Calculated properties

At the SevenNet-0 (machine-learned potential) level, Nb2Ti5C3N4 [R3m] (pressure: 8 GPa) shows a V/N of 10.0 Å³ per atom.

According to PBEsol, TiN (under uniaxial strain of +1.5% in the [111] direction) has a V/N of 9.4 Å³ per atom. When unstrained TiN (Fm-3m) is measured, the volume is 9.49 Å³/atom (diffraction).

According to PBEsol, L10 CoNi [P4/mmm] has a lowest q = 0 optical phonon frequency ν_opt (minus sign if imaginary) of 202.7 1/cm.

According to LDA, GaInSc2N4 [Pmm2] (+1% biaxial strain parallel to (001), zero out-of-plane strain) has a harmonic average of the effective mass of holes over crystal directions of 0.603 m0.

At the PBE level, TaBiBa2O6 [Pmm2] shows a V/N of 18.3 Å³ per atom.

According to PET-OMat-S (machine-learned potential), Sc4GaN5 [I4/m] (with the lattice vectors of InSc4N5) has a lowest q = 0 optical phonon frequency ν_opt (minus sign if imaginary) of -57.50 1/cm.

According to MACE-MPA-0 (machine-learned potential), SmSr [R-3m] has a V/N of 41.8 Å³ per atom.

According to r2SCAN, Ti2SiGe [C2/m] (shear strain of +3.6% between the [001] and [010] directions) has an electronic density of states near the Fermi level (within about 0.2 eV) of 0.531 states/eV per atom, an average vF of 3.760 10⁵ m/s, a ΔE vs. the undeformed cell of 3.385 meV/atom and a shear component of the stress tensor of 1.991 GPa.